Simulation summary

Compound  Space group  Case  Method  Mean atomic volume [Å3/atom]  observed
Co2Pd6Pt  Cmmm  -  r²SCAN  14.2  -
monoclinic TlAuBr₄  P2₁/c, no. 14  -  r²SCAN+rVV10  31.1  -
GdY2As2  Immm  -  r²SCAN  28.2  -
Cs2LiInF6  P63mc  -  r²SCAN  17.0  -
cubic Mg₂Ta₂Ru₃Pt  Pn3̄m, no. 224  -  GGA-PBE  15.6  -
orthorhombic NaLiSe  Pnma, no. 62  -  HSE  19.5  -
double perovskite Sr₂ScMoO₆  -  -  r²SCAN  12.8  -
tetragonal KMgAlP₂  I4̄m2, no. 119  -  LAK  23.5  -
rhombohedral Cs₃Al₂F₉  R3̄m, no. 166  -  r²SCAN  16.2  Cs3Al2F9 (P63/mmc): volume = 17.80 Å³/atom (295 K, diffraction)
cubic Ba₂LaNbO₆  Fm3̄m, no. 225  -  r²SCAN  16.4  Ba2LaNbO6 (C2/m): volume = 15.61 Å³/atom (300 K, diffraction)
LuTe  P-6m2  no spin  r²SCAN  27.6  LuTe (Fm-3m): volume = 26.48 Å³/atom (diffraction)
orthorhombic LiAlS₂  Pna2₁, no. 33  -  r²SCAN+rVV10  19.6  -
GeO2  P-3m1  -  r²SCAN+U+rVV10  10.8  GeO2 (P42/mnm): volume = 9.26 Å³/atom (diffraction)
γ-VH2  Fm-3m  -  r²SCAN  6.1  volume = 6.49 Å³/atom (diffraction)
orthorhombic Y₆Rh₂Sn  Immm, no. 71  no spin  r²SCAN  26.4  -
hexagonal CeNi₅  P6/mmm, no. 191  -  GGA-PBE  13.8  volume = 13.72 Å³/atom (diffraction)
Ta2Re3Si4  P21/c  -  r²SCAN  14.5  -
monoclinic Nb(BF₄)F₄  P2/c, no. 13  -  r²SCAN  15.7  -
tetragonal NaTlBi₂  P4/mmm, no. 123  -  r²SCAN  30.1  -
orthorhombic ReTcB₄  Pmmn, no. 59  -  r²SCAN  9.0  -
rhombohedral NaZrS₂  R3̄m, no. 166  -  r²SCAN  19.8  -
tetragonal YRu₄B₄  P4₂/nmc, no. 137  -  r²SCAN  11.6  YRu4B4 (I41/acd): volume = 11.56 Å³/atom (diffraction)
rhombohedral LaRh₃TlS₂  R3̄m, no. 166  -  GGA-PBE  20.3  -
LiTiCl4  C2  -  r²SCAN+rVV10  21.4  -
orthorhombic LiClO₃  Pmn2₁, no. 31  -  r²SCAN  12.8  -
trigonal Mg₃BiSb  P3m1, no. 156  -  r²SCAN+rVV10  26.7  -
trigonal Ni₂OF₂  P3̄m1, no. 164  -  r²SCAN+rVV10  10.2  -
triclinic Sr₂P₂TeS₅  P1, no. 1  -  r²SCAN+rVV10  25.5  -
monoclinic double perovskite Sr₂LuTaO₆  -  -  GGA-PBE  14.1  -
AlOF  R3m  -  r²SCAN  10.2  -
monoclinic Mg(HSO₄)₂  C2/c, no. 15  -  HSE06+D3  12.1  -
orthorhombic Na₂AgSb  Cmcm, no. 63  -  GGA-PBE  26.9  volume = 26.50 Å³/atom (diffraction)